Computed values

Task: estimate the optB88-vdW//rev-vdW-DF2 result for ZrBr₄ in P2/c, #13 (remark: not checked against measurements; has imaginary modes).
Answer: E_form (from solid Zr and Br₂ gas) -1.7 eV/atom

Task: estimate the r²SCAN+rVV10//rev-vdW-DF2 result for wurtzite ZnO (remark: not checked against measurements; has imaginary modes).
Answer: E_form -1.7 eV/atom
Experimentally, ZnO (P63mc) has a formation enthalpy of -348.3 kJ/mol (zincite, 298 K).

Q: What does optB88-vdW//rev-vdW-DF2 give for TaN in P-62m (remark: not checked against measurements)?
A: The E_form is -1.3 eV/atom.
Experiment gives TaN (hexagonal) a formation enthalpy of -251 kJ/mol (298 K).

Q: What does r²SCAN+rVV10//rev-vdW-DF2 give for WC-type RuB (remark: not checked against measurements)?
A: The E_form is -0.4 eV/atom.

Q: What does optB88-vdW//rev-vdW-DF2 give for C54 RuAl₂?
A: The E_form is -0.7 eV/atom.

Q: What does r²SCAN+rVV10 on rescaled r²SCAN geometries give for Ni₂Al₃ in P-3m1, #164?
A: The E_form is -0.6 eV/atom.
Measurements on it find a formation enthalpy of -282.6 kJ/mol (δ).

Task: estimate the r²SCAN+rVV10 on rescaled r²SCAN geometries result for IrSi in Pnma, #62.
Answer: E_form -0.7 eV/atom
As measured, IrSi (Pnma) has a formation enthalpy of -127.6 kJ/mol (powder, high-temperature mixing calorimetry).

Q: What does optB88-vdW//rev-vdW-DF2 give for tolbachite (CuCl2) in C2/m (remark: not checked against measurements; open d shells are described poorly without a U)?
A: The E_form is -0.7 eV/atom.
As measured, it has a formation enthalpy of -220.1 kJ/mol (298 K).

Task: estimate the RPBE//rev-vdW-DF2 result for RuBr3 in P63/mcm (remark: not checked against measurements; has imaginary modes; open d shells are described poorly without a U).
Answer: E_form (from solid Ru and Br₂ gas) -0.3 eV/atom

Task: estimate the RPBE//rev-vdW-DF2 result for alpha-Ta2C in P-3m1 (remark: not checked against measurements).
Answer: E_form -0.6 eV/atom
Experiment gives it a formation enthalpy of -202.92 kJ/mol (298 K).

Task: estimate the r²SCAN+rVV10//rev-vdW-DF2 result for rhombohedral AlF₃ (remark: not checked against measurements).
Answer: E_form -3.9 eV/atom
As measured, AlF3 (R-3c) has a formation enthalpy of -1505 kJ/mol (298 K).

Task: estimate the RPBE on rescaled r²SCAN geometries result for TiSi in Pnma, #62.
Answer: E_form -0.7 eV/atom
As measured, TiSi (orthorhombic, Pnma) has a formation enthalpy of -39.2 kcal/mol.